Computed values

K1 P1 Sr1 [F-43m] / DFT (LDA) (remark: without LO-TO splitting) / highest zone-center phonon frequency 201 cm-1
RbLaSTe [R3m] / DFT-r2SCAN (remark: without LO-TO splitting) / highest zone-center phonon frequency 203 cm-1
SrLiN [I4mm] / DFT-PBEsol (remark: without LO-TO splitting) / highest zone-center phonon frequency 588 cm-1
CsHg4P2As [P4/mmm] / DFT-PBEsol (remark: without LO-TO splitting) / highest zone-center phonon frequency 188 cm-1
Be1 S5 Zn4 [I-4m2], -1.2% biaxial strain in the (001) plane / DFT-HSE06 (remark: without LO-TO splitting) / highest zone-center phonon frequency 579 cm-1
Al1 Fe1 La2 O6 [I4/m], +1.5% biaxial strain in the (001) plane / DFT-PBEsol (remark: not the ground state; without LO-TO splitting) / highest zone-center phonon frequency 709 cm-1
Ag2In2SeS3 [C2] / DFT-HSE06 (remark: without LO-TO splitting) / highest zone-center phonon frequency 323 cm-1
Ga1 Ge1 Mn1 [P4/nmm], -1.6% uniaxial strain along [100] / DFT-PBEsol (remark: without LO-TO splitting) / highest zone-center phonon frequency 280 cm-1
Br4 Ga1 Hg1 [P-1], at 3 GPa / PET-MAD-S 1.6+D3(BJ) (machine-learned potential) (remark: without LO-TO splitting) / highest zone-center phonon frequency 300 cm-1
Au1 Cu3 Ni2 [P4/mmm] / EAM (force field) (remark: doubtful: it relaxed to a cell whose proportions differ from the given one's by over 8%; without LO-TO splitting) / highest zone-center phonon frequency 244 cm-1
Cl5 Cs1 Mg1 Rb2 [Immm], on the lattice of CsRb2MgBr5 / DFT-PBEsol (remark: without LO-TO splitting) / highest zone-center phonon frequency 241 cm-1
L21 Co2FeAl, -3% biaxial strain in the (001) plane, other dimensions held / DFT-r2SCAN (remark: without LO-TO splitting) / highest zone-center phonon frequency 400 cm-1
As1 B3 N2 [C222] / DFT-PBEsol (remark: without LO-TO splitting) / highest zone-center phonon frequency 1042 cm-1
La3 O1 Y1 [Pm-3m], at 0.5 GPa / DFT-r2SCAN (remark: without LO-TO splitting) / highest zone-center phonon frequency 269 cm-1
ilmenite-type ZnSnO3 [R-3] / DFT-r2SCAN (remark: without LO-TO splitting) / highest zone-center phonon frequency 633 cm-1
Cd2 S3 Te1 Zn2 [R3m], -3% biaxial strain in the (0001) plane, other dimensions held / MACE-MPA-0 (machine-learned potential) (remark: without LO-TO splitting) / highest zone-center phonon frequency 323 cm-1
Bi2 La1 Mg1 Ni2 [P-3m1] / DFT-r2SCAN (remark: without LO-TO splitting) / highest zone-center phonon frequency 224 cm-1
Mg1 Pt2 Sc1 Sr1 [I-4m2], on the lattice of SrMgTiPt2 / DFT-r2SCAN (remark: without LO-TO splitting) / highest zone-center phonon frequency 324 cm-1
Ga2 Ni1 Zr6 [P-62m], at 2 GPa / DFT-PBEsol (remark: without LO-TO splitting) / highest zone-center phonon frequency 228 cm-1
Au3 Ba1 Si1 [R3m] / DFT-HSE06 (remark: without LO-TO splitting) / highest zone-center phonon frequency 302 cm-1
Ag3 Cu1 Ti2 [P-6m2], +1.5% biaxial strain in the (11-20) plane / DFT-PBEsol (remark: without LO-TO splitting) / highest zone-center phonon frequency 217 cm-1
Mn1 Zn4 Zr1 [F-43m] / DFT-HSE06 (remark: without LO-TO splitting) / highest zone-center phonon frequency 291 cm-1
As4 Be1 Ge2 Zn1 [I-4], +2.25% shear strain between [100] and [001] / DFT-HSE06 (remark: without LO-TO splitting) / highest zone-center phonon frequency 519 cm-1
As2 Ir1 La1 [R-3m] / PET-MAD-S 1.6 (machine-learned potential) (remark: without LO-TO splitting) / highest zone-center phonon frequency 195 cm-1
Br2 Cl1 Sb1 [P1] / rVV10 (remark: doubtful: it relaxed to a cell whose proportions differ from the given one's by over 8%; without LO-TO splitting) / highest zone-center phonon frequency 259 cm-1
As1 Cl6 K2 Tl1 [R3] / r2SCAN+D4 (remark: without LO-TO splitting) / highest zone-center phonon frequency 260 cm-1
1T-platinum(IV) sulfide, +3% biaxial strain in the (10-10) plane / optB88-vdW (remark: without LO-TO splitting) / highest zone-center phonon frequency 323 cm-1; vs expt.: PtS2 (P-3m1): highest zone-centre phonon = 343 cm⁻¹ (film, Raman)
BeIn2SnAs2P2 [C2], at 3 GPa / DFT-PBEsol (remark: without LO-TO splitting) / highest zone-center phonon frequency 585 cm-1
Cd1 Pb3 S5 Sn1 [R3m] / DFT-PBEsol (remark: without LO-TO splitting) / highest zone-center phonon frequency 241 cm-1
As2 Pb1 Zn1 [I-42d] / DFT-PBEsol (remark: without LO-TO splitting) / highest zone-center phonon frequency 236 cm-1
Ag2 Li1 S4 Sb1 [I-4] / PET-OMat-S (machine-learned potential) (remark: without LO-TO splitting) / highest zone-center phonon frequency 340 cm-1
Cd1 Cs1 Li1 Te2 [I-4m2] / DFT-PBEsol (remark: without LO-TO splitting) / highest zone-center phonon frequency 273 cm-1